{"formula": "IrAuZn", "sg": "P4/nmm", "xc": "DFT-r2SCAN", "ε′(633 nm)": -8.5, "Im(ε) at 633 nm": 27}
{"formula": "tetragonal Ba2Zn4Ga3Ge", "sg": "P-4m2", "xc": "DFT-r2SCAN", "resistivity–mean free path product along the worst axis [×10⁻¹⁶ Ω m²]": 30.8}
{"formula": "rhombohedral Li7NbO6", "sg": "R3", "xc": "DFT-HSE06", "calculated smallest valence-to-conduction band separation at the same k-point [eV]": 5.61, "calculated energy gap including spin-orbit interaction [eV]": 5.35}
{"formula": "monoclinic Na3Cr(PO4)2", "sg": "C2/m", "xc": "r2SCAN+U", "net magnetization [μB/atom]": 0.00, "experimental value": "Na3Cr(PO4)2 (C2/c): saturation moment per atom 0.2071 μB (powder, in a saturating field, 1.6 K, pulsed-field magnetisation scaled to SQUID data)"}
{"formula": "monoclinic ordered Hf0.5Ti0.5Pd", "sg": "P2_1/m", "xc": "DFT-r2SCAN", "Ti spin moment magnitude (with SOC) [Bohr magnetons]": 0.73}
{"formula": "monoclinic BaAu11Al", "sg": "C2/m", "xc": "DFT-r2SCAN", "mean interband ε″ (800–2500 nm)": 48}
{"formula": "GdYS2F2", "sg": "P4mm", "xc": "DFT-r2SCAN", "energy above the ground-state hull [meV atom⁻¹]": 2, "cohesive energy per atom [eV per atom]": 5.96, "crystal density [g cm⁻³]": 5.83}
{"formula": "tetragonal SrMo2Si2C", "sg": "P4/mmm", "xc": "DFT-r2SCAN", "mean interband ε″ (800–2500 nm)": 22}
{"formula": "orthorhombic Mg7Ga5Sn", "sg": "Imm2", "xc": "DFT-r2SCAN", "reflectance at 450 nm [%]": 82, "reflectance at 550 nm [%]": 83, "reflectance at 633 nm [%]": 84, "reflectance at 650 nm [%]": 84}
{"formula": "CoAsO4", "sg": "C2/m", "xc": "r2SCAN+U+rVV10", "G-modulus [GPa]": 61.6, "elastic modulus (E) [GPa]": 150, "Poisson's ratio": 0.22, "crystal density [g cm⁻³]": 5.36, "hydrostatic bulk modulus [GPa]": 41.8, "universal anisotropic index": 19}
{"formula": "trigonal TiV8W3", "sg": "P3m1", "xc": "DFT-r2SCAN", "average volume per atom [Å^3/atom]": 14.2}
{"formula": "tetragonal CeCoGa5", "sg": "P4/mmm", "xc": "DFT-r2SCAN", "E_form [eV per atom]": -0.43}